First-principles data

CsSr2BiO5 (Immm, No. 71) (constrained to the RbSr2BiO5 lattice) was studied in DFT (r2SCAN) (remark: doubtful), where its hole mass (harmonic mean over directions) equals 2.652 m_e. CrAs2 (Pnnm, No. 58) (↑↓↑↓ spin order) was studied in DFT-PBEsol, where its calculated band gap equals 0.00 eV. Ta4Os2NiPdSn4 (I-4) (+1.5% biaxial strain in the (001) plane) was studied in DFT-PBEsol, where its energy relative to the unstrained cell equals 7.134 meV/atom and its mean in-plane stress, positive in tension equals 3.939 GPa. Within PBE0, MgPb3Sn2Se6 (P3m1, No. 156) (remark: doubtful) is found to have a calculated smallest direct gap of 0.885 eV. Cu2GaAlS4 (I-4, No. 82) (uniaxial strain ∥ [110]: -1.5%) was studied in hybrid DFT (HSE06), where its lattice constant c equals 10.58 Å, its density equals 3.924 g/cm³, its mean distance to the nearest neighbour equals 2.276 Å, its shortest distance from S to its first shell of neighbours equals 2.257 Å, its longest distance from S to its first shell of neighbours equals 2.323 Å and its mean transverse strain equals 0.242 %. Within MACE-MPA-0 (machine-learned potential), Ga3Al5P7As (R3m) is found to have a volume of 21.1 Å³/atom. TaHg5 (P4/mmm) was studied in TM, where its density of states within about 0.2 eV of the Fermi level equals 0.616 states/eV per atom. Within M08-HX, Mg2SbAs3 (Cmc21) is found to have a calculated smallest direct gap of 3.550 eV. Within AM05, Zr4TaC4 (I4/m, No. 87) (remark: doubtful: it includes the strain energy of another functional's geometry) is found to have an energy of formation of -0.78 eV/atom. Ta2Cr2AlC3 (P6_3/mmc, No. 194) was studied in DFT-PBEsol, where its density of states within about 0.4 eV of the Fermi level equals 0.514 states/eV per atom, its spin polarisation near the Fermi level equals 6.58 % and its largest spin moment on one atom equals 0.699 μB. Within hybrid DFT (HSE06), CoFe (Pnma) is found to have a volume of 12.2 Å³/atom. Experiment gives CoFe (Pm-3m) a volume of 11.66 Å³/atom (diffraction). LuTiNO2 (Imma) was studied in mBJ, where its median energy of the optical transitions equals 5.534 eV.